r²SCAN+rVV10 predicts that Ta7S12 (No. 12) has a sliding energy barrier of 2.23 meV Å⁻² and a barrier height for layer gliding (at the higher-barrier gap where there are two) of 2.23 meV Å⁻².

DFT (r2SCAN) gives Fe3GaAl2 (P4/mmm) a total magnetic moment per atom of 0.00 μ_B/atom.

r²SCAN+rVV10 gives LiZnCl3 (No. 2) (spin polarization neglected) a calculated band gap Eg of 5.13 eV.

vdW-DF-cx gives Pt3Se4 (R-3m) a calculated band gap Eg of 0.00 eV.

r²SCAN+rVV10 gives Li6TlSn (R-3m) a bulk modulus B0 of 28 GPa.

r²SCAN+rVV10 predicts that In24HfAs7Se24 (No. 1) has a cell volume per atom of 29.2 Å^3/atom.

DFT (r2SCAN) gives Co6AlGe (No. 225) a modulus of rigidity of 66 GPa and an E-modulus of 175 GPa.

In experiments on TiSi2 (Fddd), the density is 4.043 g/cm³. DFT (r2SCAN) predicts that C54 titanium disilicide (No. 70) has a density ρ of 4.12 g/cm3, a ΔE vs. competing phases of 24 meV/atom, a cohesive energy per atom of 5.19 eV/atom and a DOS at the Fermi level of 0.35 per eV per atom.

r²SCAN+rVV10 predicts that a (01-15) slab of Zr5Ga2C3 (No. 166) has a surface energy of 2.20 J/m².

hybrid DFT (HSE06) gives alpha-lithium gallate a total magnetic moment per atom of 0.00 μ_B/atom.

DFT (r2SCAN) gives LuRuB2 (Pnma) (face: (2 1 0), rich: Lu) a minimum surface energy among (210) terminations at the Lu-rich end of the chemical potential range of 1.88 J/m² and a (210) work function (most stable termination, Lu-rich limit) of 2.82 eV.

r²SCAN, against HSE06's band edges gives K on Cd's site in Cd5OS4 (I-4m2) a donor depth below Ec of 1.02 eV, an acceptor ionization energy ΔEA from the valence band edge of 0.72 eV, a distance of the deepest charge transition level from the closer band edge of 0.72 eV, a photon energy ħω_max at the maximum of the defect emission band of 0.49 eV and a classical capture barrier height in the configuration coordinate diagram of 0.10 eV.

DFT (r2SCAN) predicts that the (001) surface of TaPd2 (Immm) has a surface energy of 2.15 J/m².

r²SCAN+rVV10 predicts that a (011) slab of LaSiTe3 (No. 14) has an E_vac − E_CBM (semilocal DFT) of 3.41 eV and a VBM depth below vacuum (semi-local functional) of 5.07 eV.

DFT (r2SCAN) predicts that CrHf4N5 (No. 166) has a bulk modulus B0 of 272 GPa.

hybrid DFT (HSE06) predicts that LiFeGeO4 (No. 146) (remark: the magnetic order is undecided) has a maximum local magnetic moment of 3.85 μ_B, a saturation magnetisation μ_0M_s of 0.00 T and a magnetic energy difference ΔE = E_other − EFM (lowest-energy other order) of -5 meV per magnetic atom.

HSEsol gives Mg8Cd23SiSe32 (No. 111) a formation energy per atom of -0.85 eV/atom.

DFT (r2SCAN) gives F_i in Sc3PS2 (No. 71) a binding energy for single-F insertion of 2.60 eV, a V(host + one F atom) − V(host) of 13.4 Å³ and a change in total magnetic moment of the cell on adding one F atom of 0.00 μ_B.

r²SCAN, against HSE06's band edges predicts that Zn_i in monoclinic lanthanum tantalate has a donor depth below Ec of 0.65 eV and a distance of the deepest charge transition level from the closer band edge of 0.65 eV.

optB86b-vdW predicts that WSeS (P-3m1) has a cell volume per atom of 19.3 Å^3/atom.

DFT (r2SCAN) gives the (010) surface of V20Si4C7P (Cmm2) a surface energy of 2.95 J/m².

Experiment gives MgO (Fm-3m) a cohesive energy of 5.2 eV per atom (with the zero-point energy taken out). Experiment gives MgO (periclase, Fm-3m) a density of 3.56 g/cm³. r²SCAN+rVV10 gives h-magnesium oxide (No. 194) a density ρ of 3.06 g/cm3 and a cohesive energy per atom of 5.28 eV/atom.

DFT (r2SCAN) predicts that a (211) slab of FeCo8 (No. 139) has a WF of 4.55 eV.

DFT (r2SCAN) gives stannite-type Cu2HgSnSe4 a total magnetic moment per atom of 0.00 μ_B/atom.